First-principles data

[GGA-PBE] lanthanum ruthenium silicide LaRu3Si2 (space group P6/mmm): volume = 17.0 Å³/atom; vs measured: LaRu3Si2 (P63/m): volume 16.55 Å³/atom (diffraction)
[GGA-PBEsol] scandium indium nitride Sc4In3N7 (space group R-3m), R-3m ordering, 43% unlike pairs: volume = 11.9 Å³/atom
[r²SCAN] rock-salt tantalum monocarbide: volume = 11.1 Å³/atom; vs measured: volume 11.04 Å³/atom (diffraction)
[rSCAN] zinc-blende GaAs (space group F-43m), -0.75% biaxial strain in the (001) plane: volume = 22.7 Å³/atom; vs measured: unstrained GaAs (F-43m): volume 22.59 Å³/atom (diffraction)
[DFT-LDA] cubic PbTiO3 (space group Pm-3m): volume = 11.7 Å³/atom; vs measured: PbTiO3 (P4mm): volume 12.68 Å³/atom (298 K, diffraction)
[PBE+D3(BJ)] t-selenium: volume = 24.2 Å³/atom; vs measured: volume 27.26 Å³/atom (diffraction)
[GGA-PBE] copper cobalt indium oxide CuCo2InO4 (space group C2/m), (001) in-plane biaxial strain of +1%: volume = 11.4 Å³/atom
[GGA-PBE] ordered Si0.5Ge0.25Sn0.25 (space group R3m): volume = 24.9 Å³/atom
[DFT-LDA] ordered WS0.5Se1.5 (space group P3m1): volume = 18.8 Å³/atom
[r²SCAN] TiCu3O4 (space group P2/m), at 1.5 GPa: volume = 11.4 Å³/atom
[GGA-PBE] TiNi4As2 (space group P42/mnm): volume = 13.1 Å³/atom
[PET-OMat-S+D3(BJ) (machine-learned potential)] 4H-silicon carbide (space group P63mc), (0001) in-plane biaxial strain of -0.8%: volume = 10.1 Å³/atom; vs measured: unstrained SiC (24-layer polytype, R3m): volume 10.37 Å³/atom (diffraction)
[PET-OMat-S (machine-learned potential)] Li16Sb2N8O (space group R-3), pressurized to 9 GPa: volume = 9.0 Å³/atom
[SevenNet-0 (machine-learned potential)] Ni2GeSi (space group P21/m): volume = 12.9 Å³/atom
[SevenNet-l3i5 (machine-learned potential)] TaNbW5Mo (space group R3m), +1.6% biaxial strain in the (0001) plane: volume = 16.7 Å³/atom
[PET-OMat-S+D3(BJ) (machine-learned potential)] LuF3 (lutetium trifluoride) (space group P-3m1), pressurized to 8 GPa: volume = 12.6 Å³/atom
[PET-OMAD-S (machine-learned potential)] beta-zinc pyrovanadate (remark: doubtful: it relaxed to a cell whose proportions differ from the given one's by over 8%): volume = 12.0 Å³/atom; vs measured: volume 12.71 Å³/atom (diffraction)
[GGA-PBE] hexagonal close-packed palladium: volume = 15.4 Å³/atom; vs measured: Pd (Fm-3m): volume 14.75 Å³/atom (diffraction)
[GGA-PBE] In2B2SbAs2P (space group Pmm2): volume = 21.5 Å³/atom
[PET-OMat-S (machine-learned potential)] NiAsSe (space group Immm) (remark: doubtful: it relaxed to a cell whose proportions differ from the given one's by over 8%): volume = 19.9 Å³/atom; vs measured: NiAsSe (P213): volume 16.66 Å³/atom (diffraction)
[GGA-PBEsol] Ag (space group Fm-3m): volume = 16.6 Å³/atom; vs measured: volume 17.05 Å³/atom (293 K, diffraction)
[DFT-LDA] fcc copper: volume = 10.9 Å³/atom; vs measured: volume 11.81 Å³/atom (diffraction)
[GGA-PBE] Si6Ge3CSn2 (space group Cm), (001) in-plane biaxial strain of -0.75%: volume = 21.3 Å³/atom
[PET-OMat-S (machine-learned potential)] platinum palladium silicide PtPdSi2 (space group Pm): volume = 15.2 Å³/atom
[GGA-PBE] iridium cobalt germanide IrCoGe2 (space group P21): volume = 14.3 Å³/atom
[MACE-MPA-0 (machine-learned potential)] indium scandium oxide InScO3 (space group P63/mmc): volume = 13.2 Å³/atom
[PET-MAD-S 1.6 (machine-learned potential)] Sb2Se3 (antimony triselenide) (space group P21/m) (remark: doubtful: it relaxed to a cell whose proportions differ from the given one's by over 8%): volume = 30.0 Å³/atom; vs measured: Sb2Se3 (Pnma): volume 26.92 Å³/atom (diffraction)
[DFT-LDA] MnTe (space group Cmcm): volume = 21.5 Å³/atom; vs measured: MnTe (P63/mmc): volume 24.89 Å³/atom (diffraction)
[GGA-PBEsol] Nb-W-Co-Cu compound Nb3W3Co6Cu (space group Cm): volume = 12.9 Å³/atom
[MACE-MPA-0 (machine-learned potential)] ordered Mg0.25Cd0.25Zn0.5O (space group P3m1), (11-20) in-plane biaxial strain of +2%: volume = 13.7 Å³/atom
[GGA-PBE] hafnium germanide Hf2Ge (space group I4/mcm): volume = 19.5 Å³/atom
[GGA-PBE] fcc iridium: volume = 14.5 Å³/atom; vs measured: volume 14.15 Å³/atom (diffraction)